According to r2SCAN meta-GGA, BaSrIn2I6 in R3 has a bulk modulus B of 13 GPa.

At the DFT-LDA level, In2Al4P3Sb3 in P3m1 shows a bulk modulus B of 61 GPa.

According to SevenNet-l3i5 (machine-learned potential), VFeNiZn3 in I4/mmm has a bulk modulus B of 141 GPa.

At the HSE06 hybrid DFT level, NaCu3ZrTeSeS2 in Cm shows a bulk modulus B of 35 GPa.

According to DFT (PBEsol), Al2Ga2PSb3 in Amm2 has a bulk modulus B of 58 GPa.

According to DFT (PBEsol), CrTi2MoN4 in P3m1 has a bulk modulus B of 326 GPa.

According to SevenNet-0 (machine-learned potential), wolframite InTaO4 in P2/c has a bulk modulus B of 163 GPa. Experimentally, it has a bulk modulus of 179 GPa (powder, X-ray diffraction under pressure).

According to PET-MAD-S 1.6 (machine-learned potential), BaAlGaSe4 in Ama2 has a bulk modulus B of 30 GPa.

At the MACE-MPA-0 (machine-learned potential) level, Sc5Sb3AsS in Imm2 shows a bulk modulus B of 68 GPa.

At the HSE06 hybrid DFT level, Mg4Te3S in Amm2 (remark: doubtful: the cell is unstable against strain in DFT) shows a bulk modulus B of 37 GPa.

At the PET-OMat-S+D3(BJ) (machine-learned potential) level, HgIn2PbI3Cl in Cm shows a bulk modulus B of 18 GPa.

According to r2SCAN meta-GGA, Li2TeF6 in P-31m has a bulk modulus B of 62 GPa.

At the DFT (PBEsol) level, Ag5ZnSb in P4/mmm shows a bulk modulus B of 93 GPa.

According to SevenNet-l3i5+D3(BJ) (machine-learned potential), half-Heusler TiCoAs has a bulk modulus B of 137 GPa.

At the PET-MAD-S 1.6 (machine-learned potential) level, Al3PAsSb in C222 shows a bulk modulus B of 64 GPa.

According to DFT (PBEsol), TiNi5 in Cmmm has a bulk modulus B of 220 GPa.

At the r2SCAN meta-GGA level, Rb2Na2Pb4SbAs3 in Cm shows a bulk modulus B of 23 GPa.

At the PET-OMat-S (machine-learned potential) level, Ru3Pt5Al8 in Pm-3m shows a bulk modulus B of 192 GPa.

At the PET-OMat-S (machine-learned potential) level, Nb2MnPd in P4/mmm shows a bulk modulus B of 184 GPa.

At the DFT (PBEsol) level, Fe6BGe2 in P-62m shows a bulk modulus B of 199 GPa.

According to PET-MAD-S 1.6 (machine-learned potential), RbLiH2BrCl3 in P1 has a bulk modulus B of 13 GPa.

According to DFT (PBEsol), FePd5Cu6 in Immm has a bulk modulus B of 182 GPa.

At the DFT (PBEsol) level, AgCu4Al3 in P3m1 shows a bulk modulus B of 121 GPa.

According to PET-OMat-S (machine-learned potential), Fe4Co4Si3Ge in Pm has a bulk modulus B of 175 GPa.